DFT results

At the DFT-PBEsol level, CuGa3P2S2 (P-4m2) (remark: without LO-TO splitting) shows a top optical phonon of 383 cm-1. At the DFT-PBEsol level, HfRh (Cmcm) shows a lowest optical phonon at the zone centre (negative if imaginary) of 81.30 cm⁻¹. At the hybrid DFT (HSE06) level, Sr2AuAs (R-3m) (remark: doubtful: it includes the strain energy of another functional's geometry) shows an energy relative to the Fm-3m structure of 36.21 meV/atom. According to DFT-PBEsol, In3Al2P2Sb3 (R3m) (keeping the Ga3Al2P2Sb3 lattice) has a density of states within about 0.2 eV of the Fermi level of 0.118 states/eV per atom. According to MACE-MPA-0 (machine-learned potential), YNi3Zn2 (P6/mmm) has an energy of formation of -0.4 eV/atom. According to optPBE-vdW, W2C (P-31m) has a volume of 13 Å³/atom. At the hybrid DFT (HSE06) level, B20 MnGe (15 GPa) shows a calculated band gap of 0.0 eV. When MnGe (P213) at ambient pressure is measured, the band gap is 0 eV (a metal, no gap). At the AM05 level, TiPt3 (I4/mmm) shows a volume of 15 Å³/atom. When TiPt3 (P-3m1) is measured, the volume is 14.61 Å³/atom (diffraction). At the DFT (r2SCAN) level, Ag2Al2SSe3 (C2) shows a volume of 24 Å³/atom. According to MACE-MPA-0 (machine-learned potential), MgAlIn2 (I-4m2) (ε_biax = -1.5% in the (001) plane) has a volume of 23 Å³/atom. According to PET-OMAD-S (machine-learned potential), MoRh6Ga (P4/mmm) has a volume of 14 Å³/atom. According to hybrid DFT (HSE06), HfZr2Ir6Pt3 (C2/m) has a density of states within about 0.4 eV of the Fermi level of 0.329 states/eV per atom, a shear modulus (Hill average) of 180.6 GPa, a Young's modulus (Hill average) of 448.4 GPa, a highest zone-centre vibration of the computed cell of 222.3 cm⁻¹, an energy of mixing from ZrIr2Pt and HfIr2Pt in the P4/mmm structure of 0.402 meV/atom and a Poisson's ratio (Hill average) of 0.242. At the rev-vdW-DF2 level, Ca2AgAl7 (P-4m2) shows an energy of formation of -0.3 eV/atom. According to PBE0, Na2AgCl3 (Immm) has an elastic Debye temperature of 234.5 K. At the LDA+SOC level, Sr2PtH4 (I4/mmm) (ε_biax = +1% in the (001) plane) shows a lowest optical phonon at the zone centre (negative if imaginary) of 88.06 cm⁻¹. At the DFT-PBEsol level, GePb3C3Sn (R3m) shows an energy of formation of 1.1 eV/atom.